LDA gives O3 Sr1 Ti1 (space group P4/mbm, #127) (+1.6% biaxial strain in the (110) plane) an average volume per atom of 11.8 Å³ per atom. Experiment gives unstrained O3 Sr1 Ti1 (Pm-3m) a volume of 11.91 Å³/atom (diffraction).
PBE predicts that Se2 Te3 Zn5 (space group R3m, #160) (+1% biaxial strain in the (10-10) plane) has an average volume per atom of 27.5 Å³ per atom.
WC predicts that Co1 Mo1 Si1 (space group F-43m, #216) has an average volume per atom of 13.9 Å³ per atom.
PET-OMat-S+D3(BJ) (machine-learned potential) predicts that Ga4Te3Se (space group P3m1) (+2% uniaxial strain along [0001]) has an average volume per atom of 29.0 Å³ per atom.
PBE gives Ga3 In1 N4 (space group Pm, #6) (+2% uniaxial strain along [010]) an average volume per atom of 12.9 Å³ per atom.
PET-OMat-S (machine-learned potential) gives Ga1 In5 N6 (space group Pm, #6) an average volume per atom of 15.3 Å³ per atom.
PBEsol predicts that Ni1 Pd1 (space group R-3m, #166) (at 3 GPa) has an average volume per atom of 12.6 Å³ per atom.
PET-OMAD-S+D3(BJ) (machine-learned potential) predicts that Ga4TeSe3 (space group P3m1) (+1.5% uniaxial strain along [1-100]) has an average volume per atom of 24.3 Å³ per atom.
PBEsol predicts that Hg2 S1 Se1 (space group P3m1, #156) has an average volume per atom of 27.3 Å³ per atom.
PET-MAD-S 1.6 (machine-learned potential) predicts that Cu1 O2 Rb3 (space group P2_1/c, #14) has an average volume per atom of 23.5 Å³ per atom. Experiment gives it a volume of 23.79 Å³/atom (diffraction).
PBE gives Co8 Ir1 Ta2 Zr1 (space group Cm, #8) an average volume per atom of 12.7 Å³ per atom.
PBE predicts that Co9 Nb1 Ta1 Ti1 (space group P4mm, #99) has an average volume per atom of 11.8 Å³ per atom.
SevenNet-0 (machine-learned potential) predicts that TbTe2 (space group P4/nmm) (+1.5% biaxial strain in the (001) plane) has an average volume per atom of 29.8 Å³ per atom.
PET-OMat-S (machine-learned potential) gives Hf1 O8 Ti3 (space group Cmmm, #65) (+1.5% biaxial strain in the (010) plane) an average volume per atom of 11.5 Å³ per atom.
PBE predicts that PbB2GeO6 (space group R-3) (+3% biaxial strain in the (0001) plane) has an average volume per atom of 11.9 Å³ per atom.
PET-OMAD-S (machine-learned potential) predicts that wurtzite GeC has an average volume per atom of 11.9 Å³ per atom.